Calculated properties

Q: What does PBEsol+D3(BJ) give for AuAlAsCl (R3m)?
A: The hole effective mass (harmonic mean over directions) is 0.311 m₀.

When Al (Fm-3m) is measured, the shear modulus is 25 GPa, the Young's modulus is 69 GPa (293 K), the Poisson's ratio is 0.34 and the longitudinal speed of sound is 6.35 km/s (commercial purity 1100-O).
Q: What does DFT-PBEsol give for Al (Fm3̄m)?
A: The near-Fermi-level density of states (DOS, window half-width ≈ 0.2 eV) is 0.391 states/eV per atom, the Voigt–Reuss–Hill shear modulus is 34.78 GPa, the Young's modulus (Voigt–Reuss–Hill average) is 91.57 GPa, the energy with respect to the hexagonal close-packed structure is -32.79 meV atom⁻¹, the Poisson's ratio (Voigt–Reuss–Hill average) is 0.317 and the longitudinal wave velocity of the polycrystalline aggregate is 6.839 km/s.

Task: estimate the PBE+D3(BJ) result for Sb₂Te₃ (R3̄m) (pressure: 6 GPa).
Answer: volume strain ε_V -9.986 %

Q: What does DFT-PBEsol give for AlB₄N₅ (R3m) ((101̄0)-plane biaxial strain: -2%)?
A: The volume is 7 Å³ per atom.

Q: What does DFT-PBE give for skutterudite NiSb₃ ((110)-plane biaxial strain: -1%)?
A: The volume is 24 Å³ per atom.

Q: What does DFT-PBEsol give for NOZr₂ (R3̄m) (pressure: 7.5 GPa)?
A: The unit-cell parameter a is 3.185 Å, the lattice parameter c is 15.67 Å, the density is 7.687 g/cm^3, the mean distance to the closest neighbouring atom is 2.234 Å, the minimum first-shell distance around O is 2.302 Å and the maximum first-shell bond length around oxygen is 2.302 Å.

Q: What does DFT-PBE give for Fe6GaSn (P-6m2)?
A: The unit-cell parameter a is 5.315 Å, the lattice parameter c is 4.272 Å, the density is 8.317 g/cm^3, the mean distance to the closest neighbouring atom is 2.534 Å, the minimum first-shell distance around Fe is 2.448 Å and the maximum first-shell bond length around iron is 2.867 Å.

Task: estimate the Stillinger-Weber (force field) result for ordered Cd₀.₁₂₅Hg₀.₁₂₅Zn₀.₇₅S (P3m1) ([112̄0], [11̄00] shear strain component = +6.75%).
Answer: energy relative to the unstrained structure 9.161 meV atom⁻¹ and tangential stress 2.019 GPa

Task: estimate the revPBE+D3(BJ) result for AuCuSn₂ (P3̄m1) ((101̄0)-plane biaxial strain: -1.5%).
Answer: near-Fermi-level density of states (DOS, window half-width ≈ 0.2 eV) 0.314 states/eV per atom, ⟨v_F⟩ 11.43 10⁵ m/s, energy relative to the unstrained structure 3.083 meV atom⁻¹ and average in-plane stress (tensile positive) -1.752 GPa

Q: What does DFT-PBEsol give for BaReO3 (P63mc) (on the lattice of SrReO3)?
A: The near-Fermi-level density of states (DOS, window half-width ≈ 0.2 eV) is 0.436 states/eV per atom.

Q: What does MACE-MPA-0 (machine-learned potential) give for KLaZr2O6 (Pmm2)?
A: The volume is 15 Å³ per atom.

Task: estimate the DFT (r2SCAN) result for a free-standing 2D crystal of ReTe₄W (remark: doubtful: it includes the strain energy of another functional's geometry).
Answer: formation energy from the elements 0.0 eV/atom